Computed values

HSE06+D3(BJ) gives ScSb₃S₂Se₂Te₂ [No. 8] a calculated minimum vertical band gap of 0.932 eV.
r2SCAN predicts that Pb₃ZrTi₂O₉ [No. 123] (P = 6 GPa) has a calculated minimum vertical band gap of 1.975 eV.
r²SCANh predicts that Cs₃BiAs₆Se₁₂ [No. 147] has a calculated minimum vertical band gap of 2.562 eV.
LAK gives GeBiSbTe4 [Cm] (-3.6% biaxial strain in the (100) plane) (remark: doubtful: the gap is so narrow that the bands may be crossed or inverted) a calculated minimum vertical band gap of 0.064 eV. In experiments on unstrained GeBiSbTe4 (trigonal, R-3m), the band gap is 0.2 eV.
HSE06 gives CTe₂ [No. 136] a calculated minimum vertical band gap of 2.027 eV and a hole effective mass (harmonic mean over directions) of 0.463 m_e.
HSE06 gives SrPbNb₄O₁₂ [No. 10] (same cell size and shape as BaSrNb₄O₁₂) a calculated minimum vertical band gap of 4.430 eV.
PBEsol predicts that Al2Se3 [Pna21] (+1.6% uniaxial strain along [100]) has a calculated minimum vertical band gap of 0.923 eV. As measured, unstrained Al2Se3 (wurtzite, P63mc) has a band gap of 3.1 eV (298 K).
PBE0 predicts that Sr6Ca6SnSi5 [P-6] (+0.75% biaxial strain in the (0001) plane) has a calculated minimum vertical band gap of 1.001 eV.
LDA gives MgS [No. 156] a calculated minimum vertical band gap of 3.307 eV.
r²SCAN0 gives 2H-CuGaO2 [P63/mmc] (+2% uniaxial strain along [0001], other dimensions held) a calculated minimum vertical band gap of 4.670 eV. Experimentally, unstrained CuGaO2 (Pna21) has a band gap of 1.47 eV (powder, diffuse reflectance absorption edge).
HSE06+D3 predicts that InSCl [No. 160] has a calculated minimum vertical band gap of 3.201 eV, a Voigt–Reuss–Hill shear modulus of 9.51 GPa, an E_VRH of 24.88 GPa, an elastic tensor component C11 of 60.36 GPa, an elastic tensor component C12 of 18.03 GPa and an elastic tensor component C13 of 12.00 GPa.
HSE06 gives HgCd₃S₃Te [No. 156] (same cell size and shape as HgZn₃S₃Te) a calculated minimum vertical band gap of 0.346 eV.
BLYP gives ilmenite-type ZnSnO₃ [No. 148] a calculated minimum vertical band gap of 1.061 eV. When it is measured, the optical gap is 3.7 eV (at an unstated temperature, by optical absorption).
HSE06+D3 predicts that PbF4 [C2/c] has a calculated minimum vertical band gap of 2.786 eV and a hole effective mass (harmonic mean over directions) of 1.780 m_e.
HSE06 predicts that In₄AlP₂Sb₃ [No. 44] has a calculated minimum vertical band gap of 0.636 eV.
HSE12 gives Mg₃Cd₄Se₇ [No. 160] a calculated minimum vertical band gap of 2.187 eV and a hole effective mass (harmonic mean over directions) of 0.441 m_e.
HSE06 gives InGa₂Al₃As₆ [No. 156] a calculated minimum vertical band gap of 1.400 eV and a hole effective mass (harmonic mean over directions) of 0.273 m_e.
LDA gives 2H-WS₂ [No. 194] (applied [112̄0]–[11̄00] shear of +1.2%) a calculated minimum vertical band gap of 1.838 eV. Experiment gives unstrained WS2 (P63/mmc) a smallest direct gap of 1.97 eV (spectroscopic ellipsometry).
HSE06 gives CaLaAgSSe₂ [No. 63] a calculated minimum vertical band gap of 2.487 eV.
r²SCAN50 predicts that InSeCl [Pmmn] (on the lattice of ScSeCl) has a calculated minimum vertical band gap of 3.999 eV and a median photon energy hν for optical transitions of 9.129 eV.
r²SCAN+rVV10 predicts that ZrSiC₂ [No. 160] (remark: doubtful: the gap is so narrow that the bands may be crossed or inverted) has a calculated minimum vertical band gap of 0.258 eV.
PBEsol gives BaAgPSe₄ [No. 82] (remark: doubtful: it relaxed to a cell whose proportions differ from the given one's by over 8%) a calculated minimum vertical band gap of 1.450 eV.
r2SCAN predicts that Pb₂TiSnO₆ [No. 25] has a calculated minimum vertical band gap of 2.714 eV.
r2SCAN predicts that Sn₃Ge₂Si₇ [No. 156] (-1% (112̄0) biaxial strain) has a calculated minimum vertical band gap of 0.288 eV.
EV93 gives Cs₂AgRhCl₆ [No. 225] a calculated minimum vertical band gap of 0.855 eV.
GW (G0W0@PBEsol) predicts that S [No. 14] has a calculated minimum vertical band gap of 3.532 eV.
HSE06+D3(BJ) predicts that Hf2PtS6 [P-3m1] has a calculated minimum vertical band gap of 2.047 eV and a hole effective mass (harmonic mean over directions) of 0.735 m_e.
HSE06 predicts that La₅As₄P [No. 139] (remark: doubtful: the gap is so narrow that the bands may be crossed or inverted) has a calculated minimum vertical band gap of 0.162 eV.
HSE06 gives MoCl4 [C2/m] (remark: doubtful: the cells may be in different spin or electronic states, so their differences needn't come from the stated change) a calculated minimum vertical band gap of 1.076 eV.
HSE06 predicts that HfTi7O16 [P1] has a calculated minimum vertical band gap of 3.936 eV.
PBEsol+D3 predicts that Se [Cmme] has a calculated minimum vertical band gap of 0.872 eV. Experimentally, Se (P3221) has a smallest direct gap of 1.95 eV (at an unstated temperature).
PBE0 predicts that Rb₂Cu₂STe [No. 38] has a calculated minimum vertical band gap of 3.292 eV.